DFT results

Task: estimate the MACE-MPA-0 (machine-learned potential) result for neutral interstitial H in LaIrGe [P6₃/mmc] (24-atom supercell, referenced to the pure elements).
Answer: formation energy -0.5 eV

Q: What does r2SCAN give for a neutral In-on-Ag antisite (site 3 of 3) in Au5Ag3In6Sn2 [Pmm2] (32-atom cell)?
A: The density of states within about 0.4 eV of the Fermi level is 0.297 states/eV per atom.

Q: What does PBEsol+DMFT give for substitutional H on the O site (2-fold site) in In₂Ti₂O₇ [C2/m] (1 in every 21 substituted)?
A: The largest lasting moment of a d shell in the paramagnet is 0.040 μB and the largest instantaneous moment of a d shell is 1.141 μB.

Task: estimate the HSE06 result for neutral antisite Fe on the Ge sublattice in Fe₆BGe₂ [P-62m] (27-atom simulation cell).
Answer: density of states within about 0.4 eV of the Fermi level 0.298 states/eV per atom, spin polarisation near the Fermi level -50.94 %, net spin moment of the cell 48.29 μB and largest spin moment on one atom 3.025 μB

Task: estimate the PET-OMat-S (machine-learned potential) result for AgAlTe₂ [P2₁/c].
Answer: elastic Debye temperature 175.3 K

In experiments on Na3Bi (6-layer polytype, P63/mmc), the band gap is 0.07 eV (film, 4 layers, 4.5 K, scanning tunnelling spectroscopy).
Task: estimate the HSE12s+SOC result for Na₃Bi(0001) surface [P-3c1] (14.4 Å thick layer) (remark: doubtful: the gap is so narrow that the bands may be crossed or inverted).
Answer: theoretical band gap 0.0 eV

Q: What does r2SCAN+rVV10 give for Si substituting for N (site 2 of 3) in Zn3MoN4 [Pmn21] (1 in 16)?
A: The theoretical gap between filled and empty levels is 0.278 eV.

Q: What does HSE06 give for rhombohedral KNbO₃ (remark: doubtful)?
A: The hole mass (harmonic mean over directions) is 1.637 m_e.

Task: estimate the PBEsol result for substitutional S on the P site in SrRhPF [P4/nmm] (1 in every 8 substituted).
Answer: density of states within about 0.4 eV of the Fermi level 0.420 states/eV per atom

Q: What does SevenNet-l3i5 (machine-learned potential) give for the (11-20) surface of CdZn2S2Te [P3m1] (10.2 Å film)?
A: The surface energy is 0.2 J/m².

Q: What does PBEsol give for ScNi₂Zn [P4/mmm] (remark: doubtful)?
A: The mean Fermi velocity is 4.289 10⁵ m/s.

Task: estimate the r2SCAN+D3(BJ) result for Ti9Zn3C2N [P-3m1].
Answer: volume 14 Å³ per atom

Task: estimate the HSE06 result for Cu₄As(110) surface [I4/m] (4.1 Å thick layer) (remark: doubtful: it includes the strain energy of another functional's geometry).
Answer: surface energy 1.5 J/m²

Q: What does r2SCAN give for substitutional Pd on the Ti site in L12 TiPt₃ [Pm-3m] (1 in every 8 substituted)?
A: The lattice constant a is 3.920 Å, the mean distance from the doped site to its 12 nearest neighbours is 2.811 Å and the change in volume per atom is -0.062 %.

In the lab, SrTiO3 (Pm-3m) shows a volume of 11.91 Å³/atom (diffraction).
Task: estimate the r2SCAN result for SrTiO₃ [Amm2].
Answer: volume 12 Å³ per atom

Q: What does HSE06 give for a neutral Ag interstitial in NiAuAgIn2 [P3m1] (30-atom cell, from the pure elements) (remark: doubtful: it includes the strain energy of another functional's geometry)?
A: The formation energy is 0.2 eV.

Task: estimate the HSE06 result for substitutional Sn on the As site (site 2 of 2) in Cs₂As₃ [Fmmm] (1 in every 18 substituted).
Answer: lattice constant a 9.891 Å, lattice constant b 10.54 Å, lattice constant c 16.09 Å, mean distance from the doped site to its 2 nearest neighbours 2.577 Å and change in volume per atom 1.903 %

Q: What does r2SCAN give for a neutral Sr vacancy (site 1 of 2) in SrBiO3 [R3] (30-atom cell) (remark: doubtful)?
A: The net spin moment of the cell is 0.251 μB and the largest spin moment on one atom is 0.039 μB.

Task: estimate the PBEsol result for MgSc₂Zn(110) surface [P4/mmm] (4.7 Å thick layer).
Answer: surface energy 1.3 J/m²

Task: estimate the PBEsol result for Zr₄SiC₂P(11-20) surface [P-6m2] (8.4 Å thick layer).
Answer: surface energy 2.1 J/m²

Q: What does HSE06 give for Ca₂Cu₂Ga(100) surface [Immm] (6.3 Å thick layer)?
A: The theoretical band gap is 0.0 eV.

Task: estimate the HSE06 result for CsKAs2F8 [C2].
Answer: median energy of the optical transitions 13.36 eV

Q: What does LDA give for RbPS₃(110) surface [Immm] (10.7 Å thick layer)?
A: The electron affinity is 3.4 eV.

Task: estimate the PBEsol+SOC result for NpSi₂ [C2/c].
Answer: density of states within about 0.4 eV of the Fermi level 1.601 states/eV per atom, largest spin moment on one atom 2.945 μB and largest orbital moment on one atom, in size 2.646 μB